Q: What does AM05 give for wurtzite GaSb (space group P6_3mc, no. 186)?
A: The V/N is 29.3 Å³ per atom.

Q: What does DFT (PBE) give for Li2PbTiO4 (space group I-4m2)?
A: The V/N is 12.7 Å³ per atom.

Task: estimate the PBE+U result for tetragonal MnLi3O3 (space group P4_2/mnm, no. 136).
Answer: V/N 10.4 Å³ per atom

Task: estimate the DFT (PBE) result for monoclinic Al6CuNi3Co2 (space group Cm, no. 8) (-4.5% uniaxial strain along [001]).
Answer: V/N 11.9 Å³ per atom

Task: estimate the MACE-MPA-0 (machine-learned potential) result for hexagonal ZrCo6SiGe5 (space group P6mm, no. 183) (-3% biaxial strain in the (0001) plane).
Answer: V/N 12.6 Å³ per atom

Q: What does PET-OMat-S (machine-learned potential) give for orthorhombic Nb2Cr2ZrN5 (space group Imm2, no. 44) (remark: not the ground state)?
A: The V/N is 10.5 Å³ per atom.

Task: estimate the PET-MAD-S 1.6 (machine-learned potential) result for rhombohedral TlCuO2 (space group R-3m, no. 166).
Answer: V/N 12.2 Å³ per atom

Q: What does DFT (PBEsol) give for beta-quartz SiO2 (+1.5% biaxial strain in the (10-10) plane)?
A: The V/N is 14.1 Å³ per atom.
As measured, unstrained SiO2 (P6222) has a volume of 13.23 Å³/atom (diffraction).

Task: estimate the DFT (PBE) result for Bi2LuAlO6 (space group R3).
Answer: V/N 16.2 Å³ per atom

Q: What does PBE+SOC give for cuprite-type Ag2O?
A: The V/N is 18.7 Å³ per atom.
Measurements on it find a volume of 17.98 Å³/atom (diffraction).

Task: estimate the RPBE result for tetragonal ZnSnSe2 (space group I4/mcm, no. 140).
Answer: V/N 24.4 Å³ per atom

Task: estimate the PET-OMat-S (machine-learned potential) result for tetragonal SnZrSr2O6 (space group I4/m, no. 87) (-1% biaxial strain in the (110) plane).
Answer: V/N 13.8 Å³ per atom

Task: estimate the PBE+D3(BJ) result for hexagonal TaBiTe4 (space group P-6m2, no. 187).
Answer: V/N 28.3 Å³ per atom

Task: estimate the PET-OMAD-S (machine-learned potential) result for monoclinic GeSi2 (space group Cm, no. 8) (-1% uniaxial strain along [010]).
Answer: V/N 20.7 Å³ per atom

Q: What does r2SCAN meta-GGA give for monoclinic NbSi7C8 (space group Cm, no. 8)?
A: The V/N is 10.8 Å³ per atom.

Task: estimate the EAM (force field) result for monoclinic Ag5Au3 (space group Pm, no. 6) (+2% uniaxial strain along [100]).
Answer: V/N 17.1 Å³ per atom

Task: estimate the PET-OMat-S (machine-learned potential) result for monoclinic Ga2In2P3As (space group Cm, no. 8).
Answer: V/N 24.3 Å³ per atom

Q: What does DFT-LDA give for tetragonal AgTi2 (space group I4/mmm, no. 139)?
A: The V/N is 16.0 Å³ per atom.

Q: What does PET-OMAD-S+D3(BJ) (machine-learned potential) give for orthorhombic Ga3P2As (space group Imm2, no. 44)?
A: The V/N is 20.3 Å³ per atom.

Task: estimate the MACE-MPA-0 (machine-learned potential) result for RuNbO4 (space group Cmmm).
Answer: V/N 11.7 Å³ per atom

Q: What does DFT (PBEsol) give for hexagonal CrLu2N2O2 (space group P-6m2, no. 187) (at 3 GPa)?
A: The V/N is 11.8 Å³ per atom.

Q: What does MACE-MPA-0 (machine-learned potential) give for M'-YTaO4 (space group P2/c) (-2.25% biaxial strain in the (001) plane)?
A: The V/N is 12.4 Å³ per atom.
Experimentally, unstrained YTaO4 (P2/c) has a volume of 12.21 Å³/atom (diffraction).

Task: estimate the DFT (PBE) result for trigonal VTiCrN3 (space group P3m1, no. 156) (remark: doubtful).
Answer: V/N 8.9 Å³ per atom

Task: estimate the DFT (PBEsol) result for trigonal Hg7CdS6Te2 (space group P3m1, no. 156).
Answer: V/N 27.5 Å³ per atom

Task: estimate the MACE-MPA-0 (machine-learned potential) result for monoclinic SnSi7Ge8 (space group Cm, no. 8).
Answer: V/N 22.5 Å³ per atom

Task: estimate the MACE-MPA-0 (machine-learned potential) result for hexagonal Co3Ti3Ge2Si (space group P-6, no. 174) (+1.5% biaxial strain in the (10-10) plane).
Answer: V/N 13.7 Å³ per atom

Task: estimate the MACE-MPA-0 (machine-learned potential) result for trigonal Ge5Si2C (space group P3m1, no. 156).
Answer: V/N 19.8 Å³ per atom

Q: What does MACE-MPA-0+D3(BJ) (machine-learned potential) give for tetragonal Sn7ZnO8 (space group I4mm, no. 107)?
A: The V/N is 17.7 Å³ per atom.

Q: What does r2SCAN meta-GGA give for monoclinic MoNa2O3 (space group C2/m, no. 12)?
A: The V/N is 11.1 Å³ per atom.

Q: What does DFT (PBEsol) give for LiLu4AlSe8 (space group F-43m)?
A: The V/N is 25.3 Å³ per atom.

Q: What does DFT (PBEsol) give for trigonal AlScYN3 (space group P3m1, no. 156)?
A: The V/N is 11.2 Å³ per atom.

Task: estimate the Stillinger-Weber (force field) result for Cd3S2Se (space group P31m).
Answer: V/N 25.8 Å³ per atom